DFT results

## monoclinic molybdenum dioxide in P2$_{1}$/c
LAK results
unit-cell edge length a: 5.610 angstrom
unit cell dimension b: 4.894 angstrom
lattice parameter c: 5.693 angstrom
∠(a, c): 119.27 deg
expt.: a = 4.86, c = 2.79 Å (distorted rutile, rutile-type subcell of distorted form, on the paper's own axes)

## C16 Zr$_{2}$Ni
r2SCAN meta-GGA results
cohesive energy per atom: 5.65 eV atom⁻¹

## Ti4O7 in P-1
vdW-DF-cx results
site-resolved spin magnetic moment of Ti: 0.23 μB

## CuSe3Br in Pmna
revPBE results
remark: it relaxed far from the starting structure
unit-cell edge length a: 14.613 angstrom
unit cell dimension b: 5.551 angstrom
lattice parameter c: 7.563 angstrom
expt.: a = 14.363, b = 4.488, c = 7.696 Å (diffraction, on the paper's own axes)

## MnP-type rhodium germanide
LAK results
cell volume per atom: 15.7 Å³ per atom
expt.: volume 15.01 Å³/atom (diffraction)

## beta-sodium ferrite
DFT-LDA results
cell volume per atom: 12.6 Å³ per atom
expt.: volume 13.60 Å³/atom (diffraction)

## Cs2Hg3I8 in Cm
DFT (PBEsol) results
unit-cell edge length a: 7.342 angstrom
unit cell dimension b: 21.845 angstrom
lattice parameter c: 7.683 angstrom
∠(a, c): 109.72 deg

## hcp Tm in P63/mmc
r2SCAN meta-GGA results
aggregate shear modulus: 33.2 GPa
effective isotropic Young modulus Y: 80.2 GPa
isotropic Poisson ratio ν: 0.208
c$_{11}$: 93.7 GPa
c$_{12}$: 32.3 GPa
c$_{13}$: 17.9 GPa
expt.: shear modulus 30.5 GPa (hcp, 300 K), Young's modulus 74 GPa (CRC handbook value), Poisson's ratio 0.213 (hcp), C11 92.5 GPa (ultrasonic velocities at room temperature), C12 33.5 GPa (ultrasonic velocities at room temperature)